{"compound": "Cr₃Fe₃Ge₂", "space_group": "Amm2, No. 38", "method": "GGA-PBEsol", "lattice parameter a [Å]": 4.136, "lattice constant b [Å]": 5.022, "cell length c [Å]": 8.944, "ρ_calc [g/cm^3]": 8.381, "mean nearest-neighbour distance [Å]": 2.474, "shortest Cr–neighbor distance in the first coordination shell [Å]": 2.454}
{"compound": "orthorhombic BaO₃Ti", "system": "+1.2% biaxial strain in the (001) plane", "measured": "BaO3Ti (Amm2): a = 3.986, b = 5.674, c = 5.69 Å (diffraction, on the paper's own axes); unstrained BaO3Ti (P4mm): density = 6.08 g/cm³", "method": "DFT-LDA", "lattice parameter a [Å]": 3.970, "lattice constant b [Å]": 5.655, "cell length c [Å]": 5.564, "ρ_calc [g/cm^3]": 6.200, "mean nearest-neighbour distance [Å]": 2.063, "shortest Ti–neighbor distance in the first coordination shell [Å]": 1.870}
{"compound": "TaWS4", "system": "sheet", "method": "GGA-PBEsol", "lattice parameter a [Å]": 3.231, "lattice constant b [Å]": 5.613, "mean nearest-neighbour distance [Å]": 2.414, "distance between the outermost atomic planes [Å]": 3.121, "shortest Ta–neighbor distance in the first coordination shell [Å]": 2.435, "longest Ta–X distance (X = first-shell neighbor) [Å]": 2.456}
{"compound": "AlNbO₄", "space_group": "Pbcn, No. 60", "system": "-1.2% biaxial strain in the (001) plane", "method": "r2SCAN meta-GGA", "lattice parameter a [Å]": 4.424, "lattice constant b [Å]": 11.16, "cell length c [Å]": 4.809, "ρ_calc [g/cm^3]": 5.142, "mean nearest-neighbour distance [Å]": 1.880, "shortest Nb–neighbor distance in the first coordination shell [Å]": 1.903}
{"compound": "Hf₅MnSb₂", "space_group": "I4/mcm, No. 140", "method": "GGA-PBE", "lattice parameter a [Å]": 10.94, "cell length c [Å]": 5.566}
{"compound": "BaNbO₆PbZr", "space_group": "P4mm, No. 99", "method": "GGA-PBE", "lattice parameter a [Å]": 4.159, "cell length c [Å]": 8.329, "ρ_calc [g/cm^3]": 7.201, "mean nearest-neighbour distance [Å]": 2.228}
{"compound": "Al₂LaLuO₆", "space_group": "I4̄2m, No. 121", "method": "GGA-PBE", "lattice parameter a [Å]": 5.293, "cell length c [Å]": 7.563, "ρ_calc [g/cm^3]": 7.271, "mean nearest-neighbour distance [Å]": 2.002}
{"compound": "ordered Hf₀.₇₅Zr₀.₂₅Mo₂", "space_group": "R3m, No. 160", "system": "-0.8% biaxial strain in the (0001) plane", "method": "GGA-PBEsol", "lattice parameter a [Å]": 5.265, "cell length c [Å]": 26.21, "ρ_calc [g/cm^3]": 11.04, "mean nearest-neighbour distance [Å]": 2.788, "shortest Hf–neighbor distance in the first coordination shell [Å]": 3.087, "longest Hf–X distance (X = first-shell neighbor) [Å]": 3.281}
{"compound": "AlGaIn₂N₄", "space_group": "P3m1, No. 156", "system": "+1.5% biaxial strain in the (11-20) plane", "method": "GGA-PBE", "lattice parameter a [Å]": 3.397, "cell length c [Å]": 11.23, "ρ_calc [g/cm^3]": 5.732, "mean nearest-neighbour distance [Å]": 2.004, "shortest In–neighbor distance in the first coordination shell [Å]": 2.132, "longest In–X distance (X = first-shell neighbor) [Å]": 2.231}
{"compound": "alpha-GeSe", "measured": "a = 10.84 Å (orthorhombic layered alpha phase, powder, Pnma setting, X-ray diffraction reference card, on the paper's own axes), density = 5.529 g/cm³ (orthorhombic)", "method": "rev-vdW-DF2", "lattice parameter a [Å]": 11.07, "lattice constant b [Å]": 3.898, "cell length c [Å]": 4.371, "ρ_calc [g/cm^3]": 5.339, "mean nearest-neighbour distance [Å]": 2.584, "shortest Ge–neighbor distance in the first coordination shell [Å]": 2.584}
{"compound": "Br₂Pb", "space_group": "Cmce, No. 64", "system": "+1% biaxial strain in the (001) plane", "measured": "unstrained Br2Pb (Pnma): density = 6.67 g/cm³ (given as specific gravity)", "method": "rev-vdW-DF2", "lattice parameter a [Å]": 4.505, "lattice constant b [Å]": 7.597, "cell length c [Å]": 12.79, "ρ_calc [g/cm^3]": 5.567, "mean nearest-neighbour distance [Å]": 3.056, "shortest Br–neighbor distance in the first coordination shell [Å]": 3.056}
{"compound": "ordered Ge₀.₂₅Si₀.₇₅", "space_group": "R3m, No. 160", "system": "at 0.5 GPa", "method": "GGA-PBE", "lattice parameter a [Å]": 3.912, "cell length c [Å]": 19.15, "ρ_calc [g/cm^3]": 3.079, "mean nearest-neighbour distance [Å]": 2.379, "shortest Si–neighbor distance in the first coordination shell [Å]": 2.362, "longest Si–X distance (X = first-shell neighbor) [Å]": 2.427}
{"compound": "marcasite-type NiSb₂", "system": "-0.5% biaxial strain in the (010) plane", "measured": "NiSb2 (Pnnm): a = 5.182, b = 6.317, c = 3.84 Å (diffraction, on the paper's own axes); unstrained NiSb2 (marcasite, Pnnm): density = 8.01 g/cm³ (from X-ray cell)", "method": "GGA-PBE", "lattice parameter a [Å]": 5.195, "lattice constant b [Å]": 6.387, "cell length c [Å]": 3.876, "ρ_calc [g/cm^3]": 7.804, "mean nearest-neighbour distance [Å]": 2.555, "shortest Ni–neighbor distance in the first coordination shell [Å]": 2.555}
{"compound": "CdPb₃S₄", "space_group": "R3̄m, No. 166", "system": "+1% biaxial strain in the (0001) plane", "method": "GGA-PBE", "lattice parameter a [Å]": 4.200, "cell length c [Å]": 40.30, "ρ_calc [g/cm^3]": 6.977, "mean nearest-neighbour distance [Å]": 2.927, "shortest Pb–neighbor distance in the first coordination shell [Å]": 2.990, "longest Pb–X distance (X = first-shell neighbor) [Å]": 3.004}
{"compound": "ordered CrP₀.₅As₀.₅", "space_group": "P6̄m2, No. 187", "system": "at 4.5 GPa", "method": "GGA-PBE", "lattice parameter a [Å]": 3.463, "cell length c [Å]": 5.513, "ρ_calc [g/cm^3]": 6.087, "mean nearest-neighbour distance [Å]": 2.409, "shortest As–neighbor distance in the first coordination shell [Å]": 2.469, "longest As–X distance (X = first-shell neighbor) [Å]": 2.469}
{"compound": "Ag₅Sn₂Zr", "space_group": "Pmm2, No. 25", "system": "-1% biaxial strain in the (100) plane", "method": "r2SCAN meta-GGA", "lattice parameter a [Å]": 4.749, "lattice constant b [Å]": 5.872, "cell length c [Å]": 5.574, "ρ_calc [g/cm^3]": 9.273, "mean nearest-neighbour distance [Å]": 2.917, "shortest Sn–neighbor distance in the first coordination shell [Å]": 2.931}
{"compound": "Ba2Au3Sb3O8", "space_group": "R32", "method": "GGA-PBE", "lattice parameter a [Å]": 9.069, "cell length c [Å]": 11.22, "ρ_calc [g/cm^3]": 8.468, "mean nearest-neighbour distance [Å]": 2.280, "longest Sb–X distance (X = first-shell neighbor) [Å]": 2.294}
{"compound": "CGeSnTa", "space_group": "P3m1, No. 156", "system": "at 4 GPa", "method": "GGA-PBEsol", "lattice parameter a [Å]": 3.338, "cell length c [Å]": 22.68, "ρ_calc [g/cm^3]": 8.750, "mean nearest-neighbour distance [Å]": 2.273, "shortest Ge–neighbor distance in the first coordination shell [Å]": 2.610, "longest Ge–X distance (X = first-shell neighbor) [Å]": 3.338}
{"compound": "AlGaInP₃", "space_group": "Cm, No. 8", "system": "+0.75% biaxial strain in the (100) plane", "method": "GGA-PBE", "lattice parameter a [Å]": 13.22, "lattice constant b [Å]": 4.020, "cell length c [Å]": 5.703, "ρ_calc [g/cm^3]": 3.698, "mean nearest-neighbour distance [Å]": 2.415, "shortest Ga–neighbor distance in the first coordination shell [Å]": 2.388}
{"compound": "CoMoSi", "space_group": "P6̄2m, No. 189", "system": "+0.75% uniaxial strain along [11-20]", "method": "GGA-PBE", "lattice parameter a [Å]": 6.038, "cell length c [Å]": 3.611, "ρ_calc [g/cm^3]": 7.962, "mean nearest-neighbour distance [Å]": 2.381, "shortest Mo–neighbor distance in the first coordination shell [Å]": 2.510, "longest Mo–X distance (X = first-shell neighbor) [Å]": 3.163}
{"compound": "CdCl₂", "space_group": "Pnnm, No. 58", "measured": "CdCl2 (R-3m): density = 4.047 g/cm³ (298 K, specific gravity)", "method": "r2SCAN meta-GGA", "lattice parameter a [Å]": 6.016, "lattice constant b [Å]": 6.361, "cell length c [Å]": 3.909, "ρ_calc [g/cm^3]": 4.070, "mean nearest-neighbour distance [Å]": 2.621, "smallest separation between any cadmium atom and another atom [Å]": 2.621}
{"compound": "W4S3Se3Te2", "space_group": "P3m1", "method": "rev-vdW-DF2", "lattice parameter a [Å]": 3.305, "cell length c [Å]": 26.25, "ρ_calc [g/cm^3]": 8.854, "mean nearest-neighbour distance [Å]": 2.530}
{"compound": "O₅WZr", "space_group": "Pmn2₁, No. 31", "system": "+3.6% biaxial strain in the (010) plane", "method": "GGA-PBEsol", "lattice parameter a [Å]": 3.977, "cell length c [Å]": 13.87}
{"compound": "HfZrNbN3", "space_group": "I4mm", "system": "+1% biaxial strain in the (001) plane", "method": "GGA-PBEsol", "lattice parameter a [Å]": 3.193, "cell length c [Å]": 13.43, "ρ_calc [g/cm^3]": 9.810, "mean nearest-neighbour distance [Å]": 2.208, "shortest Zr–neighbor distance in the first coordination shell [Å]": 2.184, "longest Zr–X distance (X = first-shell neighbor) [Å]": 2.322}